DFT results

| Compound | Space group | System | Method | Remark | Result | experiment |
|---|---|---|---|---|---|---|
| wolframite-type magnesium tungstate | - | - | r²SCAN+D3(BJ) | - | calculated largest eigenvalue gap in the neighborhood of the Fermi level 3.809 eV; calculated electronic gap between occupied and empty levels 3.809 eV | band gap 4.95 eV (77 K, excitation threshold of thermally stimulated luminescence) |
| VCuAl | - | (001)-oriented film, roughly 8 Å in thickness, outermost Cu sites occupied by Mn | optB86b-vdW | - | net magnetization 1.32 μB per atom | - |
| Ti2PdSi2 | C2/m | neutral Si-on-Pd antisite, 30-atom cell, from the pure elements | r²SCAN+rVV10+SOC | doubtful: it includes the strain energy of another functional's geometry | E_f 1.25 eV | - |
| Al2C | P-3m1 | (11-20) surface, 6.2 Å film | MVS | - | density of states N(E) averaged over approximately E_F ± 0.2 eV 0.137 states/eV per atom | - |